DFT results

Experiment gives unstrained SiC (P3m1) a volume of 10.33 Å³/atom (diffraction). With MACE-MPA-0 (machine-learned potential), we obtain for 21R-silicon carbide (+0.5% uniaxial deformation along [0001]) a volume per atom of 10.6 Å3/atom. In the lab, PbTiO3 (P4mm) at ambient pressure shows a volume of 12.63 Å³/atom (diffraction). Calculations on PbTiO3 [I4/mcm] (at 16 GPa) with PET-OMAD-S (machine-learned potential) yield a volume per atom of 11.2 Å3/atom. With DFT (PBEsol), we obtain for CsSnI2Br perovskite [P4/mmm] (-2% uniaxial deformation along [100]) a volume per atom of 43.1 Å3/atom. With DFT (PBEsol), we obtain for C2 Nb1 Ti1 [R-3m] a volume per atom of 10.5 Å3/atom.